First-principles data

CHGNet 0.3.0 (machine-learned potential) predicts that VTiN$_{2}$ (C2/m) (+0.75% uniaxial strain along [001]) has a volume of 9 Å^3/atom.

LDA gives CuAg4Zn4 (I4/mmm) a volume of 14 Å^3/atom.

r2SCAN gives TiSe (titanium monoselenide) (Pnma) (-1.6% uniaxial strain along [001]) a volume of 17 Å^3/atom. In the lab, unstrained TiSe (Pnma) shows a volume of 17.56 Å³/atom (diffraction).

PBEsol predicts that IrMgRbCl$_{6}$ (P312) has a volume of 28 Å^3/atom.

r2SCAN gives K$_{2}$Na$_{4}$I$_{5}$Cl (C2/m) a volume of 35 Å^3/atom.

PBEsol predicts that Ga3Al4P6Sb (R3m) has a volume of 21 Å^3/atom.

rigid-ion Morse (force field) predicts that post-perovskite Fe2O3 (Cmcm) has a volume of 9 Å^3/atom. As measured, Fe2O3 (R-3c) has a volume of 10.06 Å³/atom (diffraction).

PBEsol gives Al$_{4}$GaB$_{3}$P$_{8}$ (Cm) a volume of 17 Å^3/atom.

PBEsol predicts that ZnHg$_{3}$Se$_{3}$Te (Pm) has a volume of 28 Å^3/atom.

OFR2 gives CrAu5As (P4/mmm) (remark: not the ground state) a volume of 18 Å^3/atom.

PBEsol predicts that GeCu$_{2}$O$_{4}$ (C2/c) (remark: doubtful: it relaxed to a cell whose proportions differ from the given one's by over 8%) has a volume of 11 Å^3/atom.

PBEsol predicts that Sn$_{3}$In$_{3}$Pd$_{4}$ (P3m1) has a volume of 21 Å^3/atom.

r2SCAN predicts that AlGaCu$_{2}$O$_{4}$ (P$\bar{3}$m1) (+0.8% biaxial strain in the (0001) plane) has a volume of 11 Å^3/atom.

mBEEF predicts that antiperovskite InSc$_{3}$N (Pm$\bar{3}$m) (+1% uniaxial strain along [001]) has a volume of 18 Å^3/atom. In experiments on unstrained InSc3N (Pm-3m), the volume is 17.60 Å³/atom (diffraction).

r2SCAN predicts that CuMnO2 (P-1) (-1% uniaxial strain along [100]) has a volume of 11 Å^3/atom. As measured, unstrained CuMnO2 (C2/m) has a volume of 11.38 Å³/atom (diffraction).

optB88-vdW predicts that SnTe$_{2}$ (tin ditelluride) (P6$_{3}$mc) (remark: doubtful: it relaxed to a cell whose proportions differ from the given one's by over 8%) has a volume of 33 Å^3/atom.